DFT results

When a freestanding sheet of Ga3P3H2 is calculated with HSE06@PBE (remark: doubtful), the ionization potential (IP) is 3.99 eV. When InGa2Al2N5 (space group R3m, rhombohedral) is calculated with PBEsol, the cell parameter a is 3.208 Å, the c is 39.67 Å, the density is 5.330 g/cm³, the average nearest-neighbor distance is 1.932 Å, the shortest center-to-vertex distance in the Al coordination polyhedron is 1.862 Å and the maximum first-shell bond length around aluminum is 1.942 Å. When TaW2 (space group Fmmm) is calculated with SCAN, the N(E) within ~0.2 eV of EF is 0.426 states/eV per atom and the mean Fermi velocity ⟨vF⟩ is 8.199 10⁵ m/s. We ran PBEsol on L12 TiPd3 (space group Pm-3m, cubic) (lattice fixed to that of TiZn3) (remark: doubtful) and found that its N(E) within ~0.2 eV of EF is 0.315 states/eV per atom and its mean Fermi velocity ⟨vF⟩ is 2.569 10⁵ m/s. When ZrSn2S6 (space group C2/m, monoclinic) (-2.25% isotropic strain within the (001) plane) is calculated with GW (G₀W₀@PBE), the theoretical bandgap energy is 1.71 eV. We ran PBEsol on NaNiS2 (space group C2/c, monoclinic) and found that its atomic volume is 17.9 Å3/atom. When potassium cadmium trichloride (space group Pm-3m, cubic) is calculated with GW (G₀W₀@LDA), the theoretical bandgap energy is 3.77 eV. We ran GFN1-xTB (tight binding) on Al5As4Sb (space group I-4m2, tetragonal) and found that its atomic volume is 22.4 Å3/atom. When MgZnO2 (space group Pmn21, orthorhombic) (+1.5% strain applied along the [001] axis) is calculated with PBE, the atomic volume is 12.3 Å3/atom. We ran PBEsol on GeTa3C3Sn (space group R3m, rhombohedral) and found that its N(E) within ~0.2 eV of EF is 0.518 states/eV per atom. We ran r2SCAN+rVV10 on RuCo3Si4 (space group R3, rhombohedral) (+2% isotropic strain within the (0001) plane) and found that its N(E) within ~0.2 eV of EF is 0.487 states/eV per atom, its degree of spin polarisation around EF is -40.96 % and its largest single-site spin moment (m_max) is 0.786 Bohr magnetons. We ran PET-OMat-S (machine-learned potential) on Na2CoSiO4 (space group C2/m) and found that its atomic volume is 9.9 Å3/atom. We ran PBEsol on theta-Al2Cu (space group I4/mcm, tetragonal) (+2% isotropic strain within the (001) plane) and found that its strain perpendicular to the (001) plane is -1.269 %. When Ni3In3Sn2 (space group Pmm2) is calculated with optB88-vdW, the N(E) within ~0.2 eV of EF is 0.533 states/eV per atom. We ran r2SCAN+D3(BJ) on SnSSe (space group P3m1, trigonal) (+1.2% isotropic strain within the (0001) plane) and found that its theoretical smallest direct gap is 1.144 eV. When HfCoSi (space group F-43m, cubic) (lattice fixed to that of VCoSi) is calculated with PET-OMat-S (machine-learned potential), the speed of sound (longitudinal, polycrystalline) is 5.855 km s⁻¹, the polycrystalline shear wave velocity is 2.622 km s⁻¹ and the θD from elastic constants is 371.9 K. We ran PBEsol on rutile niobium dioxide (space group P42/mnm, tetragonal) and found that its N(E) within ~0.2 eV of EF is 0.502 states/eV per atom. When rock-salt barium telluride (space group Fm-3m, cubic) (+3.6% strain applied along the [001] axis) is calculated with HSE06, the theoretical smallest direct gap is 2.546 eV. We ran PBEsol on ErGa2 (space group P6/mmm, hexagonal) and found that its largest single-site spin moment (m_max) is 2.485 Bohr magnetons. We ran LDA on Zr2N2ClBr (space group Pmm2, orthorhombic) (+1.6% isotropic strain within the (001) plane) and found that its theoretical smallest direct gap is 1.608 eV. When InAl3N4 (space group Cm, monoclinic) (-1% strain applied along the [001] axis) is calculated with PBEsol, the average electron effective mass is 0.24 m_e. We ran r2SCAN on NaScF4 (space group P-6) (+1% biaxial strain in the (11-20) plane) and found that its atomic volume is 10.6 Å3/atom. In experiments on unstrained NaScF4 (P31), the volume is 12.50 Å³/atom (293 K, diffraction). We ran PBEsol on Ba2ZnMoO6 (space group Fm-3m) (-2.25% biaxial strain in the (001) plane, other dimensions held) and found that its average nearest-neighbor distance is 2.096 Å, its shortest center-to-vertex distance in the O coordination polyhedron is 1.902 Å and its maximum first-shell bond length around oxygen is 2.118 Å. When Li4SrCS (space group P-6m2, hexagonal) is calculated with PBEsol, the density is 2.188 g/cm³, the average nearest-neighbor distance is 2.257 Å, the cell parameter a is 4.488 Å, the c is 6.936 Å and the first-shell ⟨d⟩ at the Li site is 2.733 Å. We ran LDA on TaNbCN (space group R3m, rhombohedral) (+3% isotropic strain within the (11-20) plane) and found that its atomic volume is 11.1 Å3/atom. We ran PBE on Mg2PBr (space group P3m1, trigonal) (-3.6% isotropic strain within the (0001) plane) and found that its cell parameter a is 3.843 Å, its c is 6.914 Å, its density is 2.995 g/cm³, its average nearest-neighbor distance is 2.545 Å, its shortest center-to-vertex distance in the P coordination polyhedron is 2.487 Å and its maximum first-shell bond length around phosphorus is 2.579 Å. We ran PBEsol on MoCrGe2S2 (space group P2/m, monoclinic) (+1.5% isotropic strain within the (001) plane) and found that its N(E) within ~0.4 eV of EF is 0.610 states/eV per atom, its largest single-site spin moment (m_max) is 1.350 Bohr magnetons, its energy relative to the unstrained structure is 2.757 meV per atom and its mean in-plane normal stress in the tension-positive convention is 1.674 GPa. We ran r2SCAN on TaNbMo2Al12 (space group Pmmm, orthorhombic) and found that its cell parameter a is 3.791 Å, its cell length b is 7.660 Å, its c is 8.412 Å, its density is 5.367 g/cm³, its average nearest-neighbor distance is 2.684 Å and its shortest center-to-vertex distance in the Mo coordination polyhedron is 2.632 Å. We ran HSE06 on HfTi2O6 (space group C2, monoclinic) and found that its theoretical bandgap energy is 5.29 eV. We ran PBEsol+U on MgCd (space group Pm-3m, cubic) and found that its N(E) within ~0.2 eV of EF is 0.338 states/eV per atom and its mean Fermi velocity ⟨vF⟩ is 12.48 10⁵ m/s. We ran PBE on ZrSiC2 (space group P63mc, hexagonal) and found that its atomic volume is 13.5 Å3/atom. We ran PBE on Ag4CuPdIn2 (space group Pmm2, orthorhombic) and found that its density is 9.722 g/cm³, its average nearest-neighbor distance is 2.844 Å, its cell parameter a is 4.745 Å, its cell length b is 5.727 Å, its c is 5.223 Å and its ⟨dNN⟩ (Pd site, 12-fold coordination) is 2.931 Å.